First-principles data

According to r²SCAN, cubic Nb-Pt-In compound Nb6PtIn in Pm-3, No. 200 has a bulk modulus B_0 of 187 GPa.

At the r²SCAN level, hexagonal Er-Co-Ga compound ErCo3Ga2 in P6/mmm, No. 191 shows a bulk modulus B_0 of 137 GPa.

According to r²SCAN, tetragonal Ni-Mn-Ga compound Ni2MnGa in I4/mmm, No. 139 has a bulk modulus B_0 of 166 GPa. Experiment gives Ni2MnGa (Fm-3m) a bulk modulus of 133 GPa.

At the r2SCAN+D4 level, trigonal IrVI6 (iridium vanadium iodide) in P-31m, No. 162 shows a bulk modulus B_0 of 12 GPa.